Within HSE06@PBE, Ge2Si (C2/c, #15) is found to have a theoretical smallest direct gap of 1.176 eV. Within PBE+D3(BJ), the Al2NP(11-20) surface (R3m, #160) (slab thickness = 6.9 Å) is found to have a theoretical smallest direct gap of 1.387 eV. Within DFT-PBEsol, the ordered In0.5Ga0.5Sb(11-20) surface (P3m1, #156) (slab thickness = 6.7 Å) is found to have a theoretical smallest direct gap of 0.908 eV. Experimentally, bulk In0.5Ga0.5Sb (alloy, F-43m) has a band gap of 0.34 eV. Within DFT-r2SCAN, the (001) surface of cubic CsO4Cl (F-43m) (12.1 Å film) is found to have a theoretical smallest direct gap of 6.319 eV. Within rev-vdW-DF2, a sheet of alpha-SnSe (Pnma) (4 layers) is found to have a theoretical smallest direct gap of 0.866 eV. When bulk SnSe (Pnma) is measured, the smallest direct gap is 1.3 eV (bulk). A free-standing 2D crystal of ordered GaTe0.5Se0.5 (P3m1, #156) (1 ML) was studied in PBE+D3(BJ), where its theoretical smallest direct gap equals 1.251 eV. In the lab, GaTe0.5Se0.5 (alloy, monoclinic, C2/m) shows a band gap of 1.8 eV (nanostructure, photoluminescence). Within DFT (LDA), a free-standing 2D crystal of BiSb5Se2Te7 (Cm, #8) (number of layers: 2) is found to have a theoretical smallest direct gap of 0.457 eV. Within AM05, the zirconium nitride fluoride(110) surface (F-43m, #216) (slab thickness = 7.3 Å) is found to have a theoretical smallest direct gap of 3.349 eV. the dicesium trisulfide(100) surface (Cmc2_1, #36) (slab thickness = 7.6 Å) was studied in HSE06@PBE, where its theoretical smallest direct gap equals 2.749 eV. Within HSE06@PBE, Sn3S2Se4 (Cm, #8) is found to have a theoretical smallest direct gap of 1.504 eV. Within PBE0@PBE, the wurtzite aluminum antimonide(10-10) surface (slab thickness = 15.0 Å) is found to have a theoretical smallest direct gap of 2.351 eV. As measured, bulk AlSb (zincblende, F-43m) has a smallest direct gap of 2.22 eV (298 K, electroreflectance). A free-standing 2D crystal of ordered Sn0.5Ge0.5Se (P2_1/m, #11) (1 ML) was studied in rev-vdW-DF2, where its theoretical smallest direct gap equals 1.179 eV. Within PBE0@PBE, a free-standing 2D crystal of ordered Bi2S0.5Se1.5Te (C2/m, #12) (1 ML) is found to have a theoretical smallest direct gap of 2.168 eV. Within DFT-r2SCAN, the (100) surface of SiC (C2/m) (19.9 Å film) is found to have a theoretical smallest direct gap of 1.022 eV. As measured, bulk SiC (cubic, F-43m) has a smallest direct gap of 6.0 eV (300 K). Within DFT-PBE, the (101) face of argutite (germania) (slab thickness = 4.8 Å) is found to have a theoretical smallest direct gap of 3.573 eV. In the lab, bulk GeO2 (rutile, P42/mnm) shows a band gap of 4.68 eV. Within DFT-HSE06, the ilmenite magnesium metastannate(11-20) surface (slab thickness = 5.3 Å) is found to have a theoretical smallest direct gap of 3.524 eV.